Calculated properties

Calculations on TiIr (Pm-3m) (at 8 GPa) with r2SCAN+rVV10 yield a V/N of 14.4 Å3/atom. In the lab, TiIr (P4/mmm) at ambient pressure shows a volume of 15.21 Å³/atom (diffraction).
Calculations on trirutile Ta2VO6 (+1% (100) biaxial strain) with mBEEF (remark: not the ground state) yield a V/N of 11.7 Å3/atom. Experiment gives unstrained Ta2VO6 (P42/mnm) a volume of 11.05 Å³/atom (diffraction).
With DFT-PBEsol, we obtain for Co6Ga5Ge (Cmmm) (FM) a V/N of 11.7 Å3/atom.
With DFT-HSE06, we obtain for SnPtS4 (P-4m2) (+1% uniaxial strain along [001]) a V/N of 22.0 Å3/atom.
Calculations on M-Nb2O5 (uniaxial [110] strain of +2%) with r2SCAN+SOC yield a V/N of 14.4 Å3/atom. As measured, unstrained Nb2O5 (I4/mmm) has a volume of 14.29 Å³/atom (diffraction).
Calculations on Ca5Mn5O13 (P4/m) with PET-OMat-S (machine-learned potential) (remark: not the ground state) yield a V/N of 11.9 Å3/atom.
With DFT-HSE06, we obtain for ZrPo (P63/mmc) (uniaxial [1-100] strain of +1.5%) a V/N of 25.7 Å3/atom. As measured, unstrained ZrPo (P63/mmc) has a volume of 24.30 Å³/atom (diffraction).
Calculations on Sc4NbP5 (Immm) with DFT-PBEsol yield a V/N of 17.4 Å3/atom.
With GFN1-xTB (tight binding), we obtain for Sn4CSi3 (Amm2) (-1% (001) biaxial strain) a V/N of 23.2 Å3/atom.
With vdW-DF3-opt2, we obtain for CClN (I4mm) a V/N of 22.4 Å3/atom. In the lab, CClN (Pmmn) shows a volume of 21.63 Å³/atom (diffraction).
With PET-OMAD-S (machine-learned potential), we obtain for Sc3InAl2N6 (Amm2) a V/N of 10.5 Å3/atom.
With DFT-HSE06, we obtain for KYO2 (P63/mmc) (at 10 GPa) a V/N of 14.6 Å3/atom.
Calculations on WTe3 (Cmcm) with vdW-DF-cx yield a V/N of 25.1 Å3/atom.
Calculations on C4H9NO4S (Pc) with r2SCAN+D3(BJ) yield a V/N of 9.3 Å3/atom. When it is measured, the volume is 9.66 Å³/atom (133 K, diffraction).
With PET-OMat-S+D3(BJ) (machine-learned potential), we obtain for As2SSe2 (R-3m) (-1.2% uniaxial strain along [11-20]) a V/N of 21.7 Å3/atom.
Calculations on C2F3N (Cmc21) (at 3 GPa) with rVV10 yield a V/N of 11.9 Å3/atom.
Calculations on SrCuTeO6 (P-31m) with DFT-PBEsol yield a V/N of 14.0 Å3/atom.
Calculations on Mg2Ni2Si3 (C2/m) with GAM yield a V/N of 13.2 Å3/atom.
With DFT-r2SCAN, we obtain for Ti3Si5C8 (P3m1) (-2% (11-20) biaxial strain) a V/N of 11.1 Å3/atom.
With GFN1-xTB (tight binding), we obtain for Nb2Se (P4/nmm) (+2% (001) biaxial strain) (remark: doubtful: it relaxed to a cell whose proportions differ from the given one's by over 8%) a V/N of 17.8 Å3/atom. Measurements on unstrained Nb2Se (C2/m) find a volume of 18.51 Å³/atom (diffraction).
Calculations on CoGe2 (Cmce) (uniaxial [100] strain of -1%) with DFT-PBEsol yield a V/N of 14.0 Å3/atom.
Calculations on Mg3Pd4Hg2 (P-3m1) with DFT-PBEsol yield a V/N of 16.6 Å3/atom.
Calculations on InGa3P4 (P3m1) with PET-MAD-S 1.6 (machine-learned potential) yield a V/N of 21.6 Å3/atom.
With SevenNet-l3i5 (machine-learned potential), we obtain for CdMg2ZnS4 (P3m1) (P3m1 order with 30% unlike pairs) a V/N of 23.1 Å3/atom.
With DFT-PBEsol, we obtain for SnSi3 (P-4m2) a V/N of 23.2 Å3/atom.
With DFT-r2SCAN, we obtain for Hf6CN2 (P-31m) a V/N of 15.8 Å3/atom.
With DFT (LDA), we obtain for SrCd6As2 (P4/mmm) (at 3 GPa) a V/N of 20.9 Å3/atom.
Calculations on Ca2HgSn (Fm-3m) with PET-MAD-S 1.6 (machine-learned potential) yield a V/N of 28.1 Å3/atom.
Calculations on CoRhAl (F-43m) with PET-OMat-S (machine-learned potential) yield a V/N of 15.8 Å3/atom.
With SevenNet-0 (machine-learned potential), we obtain for Ca5Pt4 (C2/m) a V/N of 24.4 Å3/atom.
With MACE-MPA-0 (machine-learned potential), we obtain for Sr3SiO (Pnma) (+1.2% (001) biaxial strain) a V/N of 26.1 Å3/atom. In experiments on unstrained Sr3SiO (Pnma), the volume is 25.54 Å³/atom (diffraction).
With DFT-PBEsol, we obtain for AgInSe2 (R3m) (Pm order with 50% unlike pairs) a V/N of 27.5 Å3/atom. Measurements on AgInSe2 (I-42d) find a volume of 27.27 Å³/atom (diffraction).